First-principles data

Compound & Symmetry & Case & Method & Remark & Calculated min. direct gap [eV] & measured \\
\hline
Sb4AsTe4Br & Cm & - & HSE06 & doubtful: the step to a band edge, which was taken from another method's bands, may not hold here & 0.347 & - \\
Al2GaP3 & Imm2, No. 44 & - & GLLB-SC & - & 3.015 & - \\
diamond cubic Si & Fd-3m & (110) surface, 13.6 Å film, hydrogen-capped & HSE06 & - & 1.586 & bulk Si (Fd-3m): smallest direct gap 3.4 eV (298 K, at Γ) \\
O4SiTi & Pmn21, No. 31 & (100) facet, slab thickness = 8.5 Å & HSEsol & - & 3.743 & - \\
AlAsInP & R3m, No. 160 & (11-20) facet, slab thickness = 4.1 Å & GGA-PBEsol & - & 1.950 & - \\
GaAl3S6 & Cm & - & HSE06@PBE & - & 2.844 & - \\
hexagonal Br3CdCs & - & (10-10) facet, slab thickness = 13.2 Å & PBE0@PBE & - & 4.946 & bulk Br3CdCs (P63/mmc): optical gap 4.1 eV (experimental value quoted from earlier work) \\
Cs6InAs3 & P21/m & (010) surface, 6.5 Å film & HSE06@PBE & - & 0.743 & - \\